Benchmark for PbGeO3 (R-3)

### Volume
| source | value | notes |
|---|---|---|
| r²SCAN | 17.15 Å³/atom | calculated |
| expt. | 17.08 Å³/atom | 293 K, diffraction |